Simulation summary

[r2SCAN+rVV10] trigonal Li₂YAgP₂ (No. 156): theoretical energy band gap = 0.6 eV
[r2SCAN+rVV10] MgMn2Te3 (P4/nmm): theoretical energy band gap = 1.6 eV
[PBE] double perovskite Sr₂YSbO₆: theoretical energy band gap = 3.8 eV
[r2SCAN] orthorhombic Th₄Ni₄Si₇ (No. 63): theoretical energy band gap = 0.0 eV
[HSE06] monoclinic Na₃Cd₂IrO₆ (No. 12): theoretical energy band gap = 1.2 eV
[PBE] orthorhombic dicalcium cuprate (No. 71): theoretical energy band gap = 0.2 eV; vs experimental value: band gap 1.7 eV (electron spectroscopy)
[PBE] hexagonal ordered Ba₀.₅Sr₀.₅O (No. 194): theoretical energy band gap = 2.5 eV
[r2SCAN+U] tetragonal MgNiO₂ (No. 123): theoretical energy band gap = 3.6 eV
[PBE] rhombohedral W₂Os₅B₄ (No. 166): theoretical energy band gap = 0.0 eV
[r2SCAN+rVV10] trigonal PdPt₂S₆ (No. 162): theoretical energy band gap = 0.3 eV
[r2SCAN+rVV10] tetragonal Mg₂GeSe₄ (No. 121): theoretical energy band gap = 2.4 eV; vs experimental value: Mg2GeSe4 (orthorhombic, Pnma): band gap 2.02 eV (single crystal)
[r2SCAN+U+rVV10] triclinic Cr₂XeF₁₀ (No. 2): theoretical energy band gap = 0.9 eV
[HSE06] rhombohedral Na₂SBr₆ (No. 148): theoretical energy band gap = 2.6 eV
[r2SCAN] monoclinic LiBe₆H₁₃ (No. 4): theoretical energy band gap = 4.4 eV
[PBE] CsH4BO4 (I-4): theoretical energy band gap = 4.7 eV
[HSEsol] NaYSe2 (R-3m): theoretical energy band gap = 2.6 eV
[r2SCAN] triclinic Lu₂MgZr₄O₁₂ (No. 1): theoretical energy band gap = 4.4 eV
[r2SCAN] tetragonal BaGe₂P₂ (No. 105): theoretical energy band gap = 0.9 eV
[an optimally tuned hybrid with spin-orbit coupling] BGO (BGO): theoretical energy band gap = 5.2 eV; vs experimental value: band gap 4.1 eV (eulytite, 298 K, approximate value)
[HSE06] cubic cadmium(II) oxide (No. 216): theoretical energy band gap = 1.0 eV; vs experimental value: CdO (phase not stated): optical gap 2.1 eV (table mostly from optical gaps)
[PBE] cubic Li₂PdGe (No. 216): theoretical energy band gap = 0.0 eV
[r2SCANh] orthorhombic Zr₂ON₂ (No. 73): theoretical energy band gap = 2.7 eV
[PBEsol] monoclinic GeNb₂O₇ (No. 15): theoretical energy band gap = 2.4 eV
[r2SCAN] tetragonal Fe₂H (No. 115): theoretical energy band gap = 0.0 eV